GaAl2Sb3 (Cc)
functional: DD-r2SCANH with spin-orbit coupling
theoretical bandgap: 1.44 eV

Cs₈Cd₇In₈MoF₄₈ (No. 8)
functional: r2SCAN
theoretical bandgap: 0.00 eV

Sr₁₆AlGe₇O₃₂ (No. 1)
functional: r2SCANh
theoretical bandgap: 1.95 eV

Sc₈TiN₆ (No. 148)
functional: r2SCAN+rVV10
theoretical bandgap: 0.00 eV

U2O5 (Pbam)
functional: HSE06
theoretical bandgap: 2.96 eV

chalcopyrite BeGeP₂
functional: HSE06
theoretical bandgap: 1.59 eV

D022 VAl₃ (No. 139), spin-unpolarized
functional: r2SCAN
theoretical bandgap: 0.00 eV

Cd₅ZnO₆ (No. 12)
functional: r2SCAN
theoretical bandgap: 0.18 eV
observed: Cd5ZnO6 (alloy, Fm-3m): optical gap 2.88 eV (film, optical absorption)